Calculated properties

crystal; symmetry; lab value; theory; result
FePd₂; P-3m1, no. 164; -; DFT-r2SCAN; magnetization M 1.27 μB per atom
Ba₂MnIrO₆; Fm-3m, no. 225; -; r2SCAN+U; "crystal density 7.55 g/cm^3; decomposition energy (negative if stable) 19 meV/atom"
KCuSe; P6₃/mmc, no. 194; volume = 24.06 Å³/atom (diffraction); HSE06+D3; mean atomic volume 22.6 Å³ per atom
zinc-blende ZnTe; -; band gap = 2.25 eV (zinc blende); DFT-HSE06; calculated bandgap energy 2.15 eV
CaCuO₂Br; P222₁, no. 17; -; r2SCANh; formation enthalpy -1.66 eV/atom
SrPu₂O₆; P3₁12, no. 151; -; DFT-r2SCAN; "crystal density 9.40 g/cm^3; decomposition energy (negative if stable) 76 meV/atom; cohesive energy (E_coh) 5.94 eV/atom"
LaNiZn; P-62m; -; DFT-PBE; "shear modulus μ 25.8 GPa; Young's modulus E 69 GPa"
SrFe₂Sb₂; I4/mmm, no. 139; -; DFT-r2SCAN; formation enthalpy -0.34 eV/atom